DFT results

* monoclinic WV2C3 (Cm): DFT (r2SCAN) average distance from the V site to its 6 nearest neighbors 2.133 Å
* orthorhombic TiAuAl (Immm): BEEF-vdW formation energy per atom -0.41 eV per atom
* rhombohedral IrAlF6 (R-3): vdW-DF2 elastic stiffness coefficient c33 112.7 GPa, elastic stiffness coefficient c44 66.85 GPa, VRH Poisson's ratio 0.208, polycrystalline longitudinal elastic wave velocity v_l 4.304 km/s, isotropic aggregate V_S 2.614 km/s, θ_D from the mean sound velocity 375.6 K
* monoclinic BaW2O6 (C2/m): PET-MAD-S 1.6 (machine-learned potential) min. optical phonon freq. at Γ (imag. as negative) 83.61 1/cm
* GaAl3P3As (Amm2): r2SCAN+SOC cell volume per atom 21.1 Å3/atom
* tetragonal MgFePt2 (P4/mmm): rVV10 elastic stiffness coefficient c12 73.81 GPa, elastic stiffness coefficient c13 120.5 GPa, elastic stiffness coefficient c33 210.7 GPa, elastic stiffness coefficient c44 89.94 GPa, maximum spin magnetic moment on a single atom 3.076 Bohr magnetons, VRH Poisson's ratio 0.294
* K6OTe2 (Fm-3m): DFT (LDA) m_h* (harmonic average over directions) 0.565 m₀
* trigonal Bi4Sb2S3 (P-3m1): HSE06+D3 calculated E_g (direct) 0.935 eV
* half-Heusler HfPtGe (F-43m), +2.4% [001] uniaxial strain: hybrid DFT (HSE06) calculated band-gap energy 1.41 eV
* orthorhombic Al4GaN5 (Immm): HLE16 calculated E_g (direct) 3.873 eV
* tetragonal CdLaZnIn2 (I4mm): DFT (r2SCAN) DOS within ~0.2 eV of E_F 0.257 states/eV per atom, direction-averaged Drude plasma frequency 3.941 eV, ħω_p,ab 4.496 eV, free-carrier plasma energy in the c direction 2.481 eV, direction-averaged ρλ 24.73 10⁻¹⁶ Ω m², ab-plane ρ × λ 20.33 10⁻¹⁶ Ω m²
* BeInAlSeS3 (P1): DFT-PBEsol G_H 27.59 GPa, modulus of elasticity (Hill average) 69.81 GPa, maximum phonon frequency at Γ (simulation cell) 538.8 1/cm, ΔE_mix vs. I-4 BeInAlSe4 and I-4 BeInAlS4 3.206 meV per atom, VRH Poisson's ratio 0.265, polycrystalline longitudinal elastic wave velocity v_l 4.873 km/s
* trigonal KBaBiI6 (P312): DFT-PBEsol (remark: without LO-TO splitting) highest-frequency Γ mode without LO–TO splitting 118 1/cm
* CoCu2In2 (P3m1): BLYP cell volume per atom 18.0 Å3/atom
* trigonal copper gallium selenide (P3m1): DFT-PBEsol DOS within ~0.2 eV of E_F 0.179 states/eV per atom, average Fermi velocity 2.578 10⁵ m/s
* triclinic In3Ga2AlP2As4 (P1): MACE-MPA-0 (machine-learned potential) G_H 28.27 GPa, modulus of elasticity (Hill average) 73.71 GPa, maximum phonon frequency at Γ (simulation cell) 368.3 1/cm, ΔE_mix vs. R3 Ga5AlP2As4 and R3 In5AlP2As4 11.04 meV per atom, VRH Poisson's ratio 0.303, H_V (empirical estimate) 4.270 GPa
* paramontroseite vanadium dioxide, [001], [100] shear strain component = +3.6%: DFT (r2SCAN) (remark: without LO-TO splitting) highest-frequency Γ mode without LO–TO splitting 620 1/cm [measured: unstrained VO2 (low-temperature phase, P21/c): highest zone-centre phonon 710 cm⁻¹ (infrared-active, E perpendicular to a_m, infrared spectroscopy)]
* tetragonal MoCrN (P4/nmm): hybrid DFT (HSE06) min. optical phonon freq. at Γ (imag. as negative) 126.1 1/cm
* tetragonal Bi3S3O2 (I4/mmm): rVV10 cell volume per atom 21.6 Å3/atom [measured: volume 20.31 Å³/atom (diffraction)]
* magnetite (ferroferric oxide), under an applied pressure of 5 GPa: r2SCAN+rVV10 calculated band-gap energy 0.00 eV
* hexagonal LuIr (P63/mmc), +1.2% [0001] uniaxial strain: AM05 DOS within ~0.2 eV of E_F 0.950 states/eV per atom, average Fermi velocity 3.602 10⁵ m/s, energy relative to the unstrained structure 1.195 meV per atom, uniaxial stress σ (positive in tension) 1.215 GPa
* As3O4I (P4/mmm): DFT-PBEsol DOS within ~0.2 eV of E_F 0.040 states/eV per atom
* Sc2InGaN4 (R3m): RPA@r2SCAN formation energy per atom -1.03 eV per atom
* Ba3Hf3Sb5P (Cm): DFT-PBEsol formation energy per atom -0.81 eV per atom
* Hf3ZrV2N6 (P-6m2), on the lattice of Hf3ZrNb2N6: DFT (r2SCAN) DOS within ~0.4 eV of E_F 0.527 states/eV per atom
* tetragonal LuSbO4 (I41/a): DFT (r2SCAN) ε_∞ (isotropic average) 4.236, static refractive index n(0) averaged over directions 2.058, birefringence Δn (n_e − n_o) -0.046
* triclinic Cu2InAlSe3S (P1): HISS bulk modulus K 68 GPa
* CaC2-type barium peroxide, -1.5% (110) biaxial strain: HSEsol calculated E_g (direct) 3.592 eV
* rhombohedral nickel metasilicate (R-3), -0.75% [0001] uniaxial strain: DFT-PBEsol min. optical phonon freq. at Γ (imag. as negative) 204.4 1/cm
* trigonal HfSi5C4Ge2 (P3m1): HSE12s DOS within ~0.4 eV of E_F 0.185 states/eV per atom
* trigonal Hg2SeTe (P3m1): DFT-PBEsol cell volume per atom 31.7 Å3/atom
* orthorhombic MgGeZn2S4 (Pmm2): DFT-PBEsol formation energy per atom -0.67 eV per atom